First-principles data

tetragonal Na$_{3}$PS$_{4}$ by PBE (remark: the highest polar mode's) → TO phonon at Γ 540 cm⁻¹
Ag$_{3}$PO$_{4}$ (space group P-43n) by vdW-DF2 → volume 15.1 Å³/atom; vs experiment: volume = 13.68 Å³/atom (diffraction)
Cr$_{2}$GeC MAX phase (space group P6$_{3}$/mmc) by LAK → volume 12.5 Å³/atom
LaCuOS (space group P4/nmm), on the r2SCAN structure by TASK → theoretical band gap 2.42 eV; vs experiment: band gap = 3.14 eV (tetragonal, direct)
K$_{2}$PdSe$_{10}$ (space group Pbam) by optB88-vdW → volume 29.3 Å³/atom
Mn$_{2}$SiO$_{4}$ olivine by SCAN (remark: in its own antiferromagnetic order) → net magnetic moment 0.00 μB/atom
Mn2Al3Si3O11(OH)3 (space group P21/m) by optB88-vdW → isotropic shear modulus 77.3 GPa, isotropic Young's modulus 195 GPa, isotropic Poisson's ratio 0.262, elastic constant C11 219 GPa, elastic constant C12 89.1 GPa, elastic constant C13 83.5 GPa
spinel CdCr2O4 (space group Fd-3m) by r2SCAN+U (remark: with HSE06's ε∞) → highest phonon at Γ with LO-TO splitting 692 cm⁻¹